Simulation summary

At the GGA-PBEsol level, Cu2CdHfSe4 in I-42m (uniaxially strained by +1% along [001]) shows an E_strain of 0.210 meV/atom and an applied uniaxial stress (σ > 0 for tension) of 0.327 GPa.

At the PET-OMat-S (machine-learned potential) level, Pd3Pt3Ge8 in Pm (Pm site ordering, fraction of unlike pairs = 75%) (remark: without LO-TO splitting) shows a top zone-centre optical mode of 221 cm^-1.

According to GFN1-xTB (tight binding), AlB3P4 in R3m has a computed VBM–CBM gap of 0.42 eV.

At the GGA-PBEsol level, Ca2ScAg4Ge3 in P-4m2 shows a volume per atom of 20.5 A^3/atom.

At the GGA-PBEsol level, Hg2Ge2SeS in P2_1/m shows a volumetric mass density of 7.667 g/cm^3 and an average nearest-neighbor distance ⟨d_NN⟩ of 2.643 Å.

According to PET-MAD-S 1.6 (machine-learned potential), Ag5SbTe4 in C2/m has an enthalpy of formation of -0.02 eV per atom.

According to GGA-PBEsol, NaO in P6_3/mmc (remark: without LO-TO splitting) has a top zone-centre optical mode of 788 cm^-1. As measured, NaO (P-62m) has a highest zone-centre phonon of 793 cm⁻¹ (powder, Raman spectroscopy).

According to PBEsol+DMFT, Nb3B2 in P4/mbm (+2% uniaxial strain along [110]) has a highest long-lived on-site d-electron moment in the paramagnetic (PM) phase of 0.090 μB, a maximum short-time (τ = 0) d-shell moment of 1.693 μB and a quasiparticle mass enhancement factor m*/m_b of 1.070.

According to mTASK, HfV2WO10 in P4 (external pressure of 10 GPa) has a median photon energy hν for optical transitions of 6.706 eV.

According to r2SCAN meta-GGA, Ag2CuSn in P3m1 has an enthalpy of formation of 0.21 eV per atom.

At the GGA-PBEsol level, PtNiAl2 in P4/mmm shows a bulk modulus K of 186 GPa.

According to PET-OMat-S (machine-learned potential), NbMo2Si3C6 in P3m1 has a lowest optical phonon frequency at Γ (imaginary shown as negative) of -30.67 cm^-1.

According to r2SCAN meta-GGA, Ba3GeAlSn2 in Imm2 (-4.5% uniaxial strain along [100]) has a volume per atom of 34.2 A^3/atom.

According to r2SCAN+D4, Ag6Si2O7 in P2/c (remark: doubtful: it includes the strain energy of another functional's geometry) has an enthalpy of formation of -1.34 eV per atom.

At the GGA-PBEsol level, Na2Fe2OSe2 in I4/mmm (spins up-up-down-down) shows a net magnetization of 0.00 μB/atom.

At the HSE06 hybrid DFT level, AgAlS2 in Pna21 (-1.5% uniaxial strain along [001]) shows an electron band mass of 0.24 m_e.

According to PET-OMAD-S+D3(BJ) (machine-learned potential), Li2TiI6 in P-31m has an enthalpy of formation of -1.29 eV per atom.

At the GGA-PBEsol level, In6WO12 in R-3 ((10-10) plane strained biaxially by +2.4%) shows a computed minimum direct band gap of 1.912 eV.

According to HSE06 hybrid DFT, Co4Zn3Sn in I4/mmm has an enthalpy of formation of 0.28 eV per atom.

According to TPSSh, RbAg2TlSe2 in P-3m1 has a computed VBM–CBM gap of 0.73 eV.

At the PET-OMat-S (machine-learned potential) level, Cd2SnGeAs4 in C2 shows a volume per atom of 28.0 A^3/atom.

According to BEEF-vdW, Hg3Cd5S7Se in P3m1 has an electron band mass of 0.06 m_e.

At the PET-OMat-S (machine-learned potential) level, Ta4RhFe3 in P4/mmm shows an enthalpy of formation of -0.18 eV per atom.

According to MS-B86bl, PbRhO3 in P6_3/mmc has a DOS near E_F (about ±0.2 eV) of 0.541 states/eV per atom.